DFT results

According to DFT (PBE), Nb3TaTi2N6 in Cm, #8 (+1.2% biaxial strain parallel to (100)) (remark: doubtful: the average over energy may be far from the value at the Fermi level itself, and can even change the other way) has an average DOS within approximately ±0.4 eV of the Fermi level of 0.461 states/eV per atom.

At the DFT (r2SCAN) level, NbHf5CN5 in P3m1, #156 (at a pressure of 8 GPa) shows an average DOS within approximately ±0.4 eV of the Fermi level of 0.282 states/eV per atom.

At the PBE+D3 level, B2NP in P3m1, #156 shows an average DOS within approximately ±0.4 eV of the Fermi level of 0.231 states/eV per atom.

At the DFT (r2SCAN) level, Au5Ir5YNa in Cmm2, #35 shows an average DOS within approximately ±0.4 eV of the Fermi level of 0.633 states/eV per atom.

According to DFT (PBE), InZn8Y2Na in Pmm2, #25 ([001] axis strained uniaxially by +0.8%) has an average DOS within approximately ±0.4 eV of the Fermi level of 0.484 states/eV per atom, a strain energy of 0.306 meV/atom and a σ_uniaxial (tensile > 0) of 0.652 GPa.

According to DFT (PBEsol), OsCrO6 in P4/mbm, #127 (-0.5% biaxial strain parallel to (001)) has an average DOS within approximately ±0.4 eV of the Fermi level of 0.454 states/eV per atom, a strain energy of 0.634 meV/atom and a direction-averaged in-plane stress σ_ip (positive for tension) of -1.346 GPa.

According to PBE+D3(BJ), Cu2PI in P-6m2 (at 6 GPa) has an average DOS within approximately ±0.4 eV of the Fermi level of 0.352 states/eV per atom.

At the DFT (PBEsol) level, Zr5CrN6 in Pmmm (on the lattice of Zr5TiN6) shows an average DOS within approximately ±0.4 eV of the Fermi level of 0.337 states/eV per atom, a spin polarization near E_F of 6.22 % and a maximum spin magnetic moment on a single atom of 2.288 Bohr magnetons.

According to DFT (PBEsol), CrNb3Ti2N6 in P3m1, #156 ([11-20] axis strained uniaxially by -2%) has an average DOS within approximately ±0.4 eV of the Fermi level of 0.431 states/eV per atom, a spin polarization near E_F of 0.94 %, a maximum spin magnetic moment on a single atom of 2.178 Bohr magnetons, a strain energy of 4.955 meV/atom and a σ_uniaxial (tensile > 0) of -7.766 GPa.

According to DFT (PBEsol), GeFe2O4 in Fd-3m (+1.2% biaxial strain in the (110) plane) has an average DOS within approximately ±0.4 eV of the Fermi level of 0.464 states/eV per atom, a spin polarization near E_F of -98.85 %, a maximum spin magnetic moment on a single atom of 3.577 Bohr magnetons, a strain energy of 1.903 meV/atom and a direction-averaged in-plane stress σ_ip (positive for tension) of 2.747 GPa. Experimentally, unstrained GeFe2O4 (Fd-3m) has an ordered moment of 4.05 μB (for Fe, 1.8 K, neutron powder diffraction).

At the DFT (PBEsol) level, TaTiC in Imma, #74 (+2.25% biaxial strain parallel to (001)) (remark: doubtful: the average over energy may be far from the value at the Fermi level itself, and can even change the other way) shows an average DOS within approximately ±0.4 eV of the Fermi level of 0.608 states/eV per atom.

According to DFT (r2SCAN), TeMoO6 in P2_1/m, #11 (remark: doubtful) has an average DOS within approximately ±0.4 eV of the Fermi level of 0.126 states/eV per atom.